Calculated properties

Hf₃ZrPb₈ intermetallic in Cm / vdW-DF-cx / density of states within about 0.4 eV of the Fermi level: 0.462 states/eV per atom
La2AlSi2 in Immm / AM05 / volume: 23 Å³ per atom
LuScAs₂O₈ in I4̄m2, strained +4.5% in shear between [001] and [100] / HSE06+BSE (remark: doubtful) / binding energy of the lowest direct exciton: 0.661 eV / refractive index at 589 nm with excitons: 1.975
Li2PtSb in F-43m / SCAN / formation energy: -0.8 eV per atom
ZrHf₂Ru intermetallic in P4mm / r²SCAN+SOC / formation energy: -0.3 eV per atom
vanadium telluride (VTe₂) in P6₃mc / rVV10 / net magnetic moment: 0.4 μB per atom
MgCu₂ZnGa₂ intermetallic in P3̄m1 / r²SCAN / formation energy: -0.1 eV per atom
InBrCl₂ in P1 / SevenNet-l3i5+D3(BJ) (machine-learned potential) / formation energy: -1.2 eV per atom
La3Ga2 in I4/mmm, on the lattice of La3Cd2 / PBEsol / lowest optical phonon at the zone centre (negative if imaginary): 41.60 cm⁻¹
TiCoAgCu in F-43m / EAM (force field) / volume: 15 Å³ per atom
Mo3WO12 in P1, -1.5% biaxial strain in the (001) plane / r²SCAN / static dielectric constant: 29
NiTa₂S₂O₄ in Cm / PBEsol / net magnetic moment: 0.1 μB per atom
GaAl2PAs2 in P3m1, at 2 GPa / PBEsol (remark: without LO-TO splitting) / highest zone-center phonon frequency: 433 cm⁻¹
rocksalt TaC, under biaxial strain of -0.8% in the (110) plane / r²SCAN / calculated band gap: 0.0 eV
chalcopyrite MgSiP₂ in I4̄2d, -1% [110] uniaxial strain / AM05 / volume: 21 Å³ per atom [experimental value: unstrained MgSiP2 (I-42d): volume = 20.65 Å³/atom (diffraction)]
YBiOS₂ in Ima2 / PBEsol / transverse speed of sound in a polycrystal: 2.301 km/s / elastic Debye temperature: 282.2 K